| Crystal | Symmetry | System | Theory | Remark | Calculated energy band gap [eV] | expt. |
|---|---|---|---|---|---|---|
| CoAs$_{3}$ | Im$\bar{3}$ | at the lattice parameters of CoP$_{3}$ | DFT-PBE | doubtful: the gap is so narrow that the bands may be crossed or inverted | 0.13 | unstrained CoAs3 (skutterudite, Im-3): band gap 0.18 eV (polycrystal, hot-pressed, thermal gap from resistivity) |
| HfZrSi$_{2}$O$_{8}$ | I$\bar{4}$ | - | revPBE | - | 4.36 | - |
| Sn$_{3}$TeSe$_{3}$S$_{2}$ | R3 | - | hybrid DFT (HSE06) | - | 1.00 | - |
| SnGeSSe | Pmc21 | -1% biaxial strain in the (001) plane | optB88-vdW | - | 0.61 | - |
| VMo$_{2}$N$_{3}$ | P$\bar{6}$m2 | (11$\bar{2}$0) plane strained biaxially by +1.6% | DFT-PBEsol | - | 0.00 | - |
| Sn4S5Se3 | Cm | -1.2% uniaxial strain along [010] | HSE06@PBE | - | 1.15 | unstrained SnS1.25Se0.75 (alloy, P-3m1): optical gap 1.71 eV (300 K, piezoreflectance) |
| Sn$_{2}$SiGe$_{3}$ | Imm2 | (001) plane strained biaxially by +1% | rSCAN | - | 0.00 | - |
| Pb$_{5}$SnS$_{4}$Se$_{2}$ | P1 | (001) plane strained biaxially by +1% | B3LYP | - | 1.13 | - |
| Pb$_{3}$Ti$_{2}$SnO$_{9}$ | Cm | shear strain of +4.5% between the [001] and [010] directions | hybrid DFT (HSE06) | - | 3.65 | - |
| half-Heusler HfPtGe | - | - | B3LYP | - | 2.08 | - |
| MgZnGe2O4 | Pm | - | PBE0@PBE | - | 3.89 | - |
| TlBi$_{2}$ | P6/mmm | - | PBE+SOC | - | 0.00 | band gap 0 eV (a metal, no gap) |
| Pb$_{2}$ZrTiO$_{6}$ | P4mm | - | HSE03 | - | 3.50 | - |
| Ga$_{3}$AlN$_{4}$ | P3m1 | at p = 20 GPa | DFT-PBE | - | 2.64 | Al0.25Ga0.75N (alloy, amorphous): optical gap 4.1 eV (film, from transmission cutoff near 300 nm, UV-visible transmission) |
| Li$_{2}$TaNbO$_{6}$ | R$\bar{3}$ | uniaxial [0001] strain of +1.5% | DFT (LDA) | - | 2.67 | - |
| In2AlAs3 | I-4m2 | -2% uniaxial strain along [110] | HSE06@PBE | - | 0.88 | - |
| VNbO5 | Pm | - | GW (G0W0 from PBEsol) | - | 2.27 | - |
| MnV$_{2}$O$_{4}$ | Fd$\bar{3}$m | - | DFT (LDA) | - | 0.00 | - |
| Sb2SeTe2 | - | sheet, +0.5% biaxial strain in its plane | HSE06@PBE | - | 1.11 | - |
| low cristobalite (SiO$_{2}$) | - | - | hybrid DFT (HSE06) | - | 7.40 | SiO2 (amorphous, fused silica): band gap 8.9 eV |
| RuIrBr$_{6}$ | P$\bar{3}$1m | - | PBE+D3(BJ) | - | 0.00 | - |
| B20 MnSi | P213 | +0.8% uniaxial strain along [111] | DFT-PBE | - | 0.00 | unstrained MnSi (P213): band gap 0 eV (a metal, no gap) |
| TaAgO$_{3}$ | Fd$\bar{3}$m | at the lattice parameters of RuAgO$_{3}$ | DFT (LDA) | - | 0.42 | - |
| Co$_{2}$RuPd$_{2}$Si$_{5}$ | P4mm | - | DFT (LDA) | - | 0.00 | - |